- NiCuAl₂ [P4/mmm], neutral aluminum-site vacancy (V_Al), supercell size: 32 atoms: PBE mean outward shift of the defect site's first shell of neighbours -0.038 Å, largest shift of a host atom 0.160 Å
- Li4Zn4As3P [P-43m]: PBE density 4.372 g/cm³, mean distance to the nearest neighbour 2.537 Å, lattice constant a 5.915 Å, mean distance from P to its 8 nearest neighbours 2.527 Å, mean distance from As to its 8 nearest neighbours 2.573 Å
- Sb₄Se₃SI₄ [Pm]: PBEsol0 (remark: doubtful: it includes the strain energy of another functional's geometry) energy of mixing from SbSI and SbSeI in the P21/m structure 1.179 meV/atom
- CsCl-type muriate of potash, (110) surface, thickness t = 15.9 Å: r2SCAN electron affinity 0.72 eV; vs observed: KCl (Fm-3m): electron affinity 0.38 eV (single crystal, additively coloured crystal with K colloids, 300-450 C, assuming metal work function 2.2 eV, electronic conductivity temperature dependence)
- Sc2Ge2S5 [P-3m1]: HSEsol theoretical widest gap near the Fermi level 1.331 eV, theoretical gap between filled and empty levels 1.331 eV
- calcite-type zinc(II) carbonate: LDA mean electron mass 0.70 m_e
- SnGe [Imm2]: PET-OMat-S (machine-learned potential) energy of formation 0.05 eV/atom
- rhombohedral lanthanum gallium oxide: PBEsol theoretical widest gap near the Fermi level 3.702 eV, theoretical gap between filled and empty levels 3.702 eV; vs observed: LaGaO3 (Pnma): band gap 4.4 eV
- Cd₃Zn₂Se₄Te [Cm]: PBE theoretical smallest direct gap 0.579 eV
- Ni₂GeSi [P2₁/m], (010) surface, thickness t = 6.9 Å: PBE surface energy 1.57 J/m2
- Sb₂SeTe₂, arsenic atom occupying a selenium lattice site (As_Se) in a sheet, +1.2% in-plane biaxial strain, 1 in 7 substituted: PBE (remark: doubtful) net spin moment of the cell 0.495 μB, largest spin moment on one atom 0.080 μB
- TaWS₃Se, sheet: r2SCAN (remark: doubtful) work function 5.75 eV
- vanadium(IV) sulfide [P3̄m1], sheet, 1 ML: PW91 (remark: doubtful: it includes the strain energy of another functional's geometry) energy of formation -0.96 eV/atom
- TaAsO₅ [Pnma]: PBE lattice constant a 11.80 Å, lattice constant b 5.569 Å, lattice constant c 6.952 Å
- Hf₄CN₂ [I4/mmm], (100) surface, thickness t = 6.7 Å: PET-OMat-S (machine-learned potential) surface energy 1.59 J/m2
- CsRbO₆Cl₂ [R3m]: LDA mean electron mass 1.69 m_e